Computed values

Within PET-OMat-S (machine-learned potential), TiNb$_2$Pt$_4$Al (R$\bar{3}$m, No. 166) (remark: without LO-TO splitting) is found to have a highest-frequency Γ mode without LO–TO splitting of 404 cm⁻¹.
Within SCAN+rVV10, MgAl$_2$GeO$_6$ (R3, No. 146) is found to have a calculated electronic band gap of 5.28 eV.
In the lab, Mn3B4 (Immm) at ambient pressure shows a volume of 8.24 Å³/atom (diffraction). Within SevenNet-l3i5 (machine-learned potential), Mn3B4 (Immm) (at 4 GPa) is found to have a volume of 7.9 Å³ per atom.
Mg$_2$AuInS$_4$ (I$\bar{4}$2m, No. 121) (+3% biaxial strain in the (001) plane, other dimensions held) was studied in PET-MAD-S 1.6 (machine-learned potential), where its strain energy equals 15.74 meV per atom and its average in-plane stress (tensile positive) equals 3.375 GPa.
NaCuSe (P6$_3$/mmc, No. 194) was studied in DFT (LDA) (remark: doubtful: the gap is so narrow that the bands may be crossed or inverted), where its calculated direct gap E$_g$,dir equals 0.098 eV.
LuVPO (Pmma, No. 51) (+2% biaxial strain in the (100) plane, other dimensions held) was studied in DFT-PBEsol, where its largest atomic spin magnetic moment equals 1.690 Bohr magnetons, its strain energy equals 10.86 meV per atom and its average in-plane stress (tensile positive) equals 5.085 GPa.
Rh$_4$Pt (R$\bar{3}$m, No. 166) was studied in PET-OMat-S (machine-learned potential), where its lowest zone-center optical phonon frequency (negative if imaginary) equals 64.95 cm⁻¹.
Within TPSS, Sc$_3$GeN$_2$ (P6$_3$/mmc, No. 194) (at 6 GPa) is found to have a mean density of states in a window of roughly ±0.4 eV centred on E$_F$ of 0.196 states/eV per atom.
Measurements on CdS (P63mc) find a Debye temperature of 215 K (from elastic constants, low-temperature limit, T = 0). hawleyite (CdS) was studied in DFT-r2SCAN, where its elastic-constant Debye temperature T$_D$ equals 217.9 K.
CoPt$_2$Ni$_9$ (P4/mmm, No. 123) was studied in DFT-r2SCAN, where its a-axis lattice constant equals 3.601 Å, its c equals 10.62 Å, its ρ equals 11.78 g/cc, its mean distance to the closest neighbouring atom equals 2.495 Å, its shortest center-to-vertex distance in the Pt coordination polyhedron equals 2.547 Å and its longest Pt–X distance (X = first-shell neighbor) equals 2.576 Å.
Ti$_9$O$_{17}$ (P$\bar{1}$, No. 2) (+1% biaxial strain in the (010) plane) was studied in WC, where its mean density of states in a window of roughly ±0.4 eV centred on E$_F$ equals 0.523 states/eV per atom.
TiGeO4 (I-4) was studied in G0W0+BSE, where its electron–hole binding energy of the lowest direct excitonic state equals 2.293 eV, its photon energy of the first optically allowed exciton resonance equals 5.875 eV, its strong-absorption onset (α = 10 μm⁻¹) equals 5.714 eV, its 589 nm reflectivity equals 5.953 % and its index of refraction at 589 nm equals 1.645.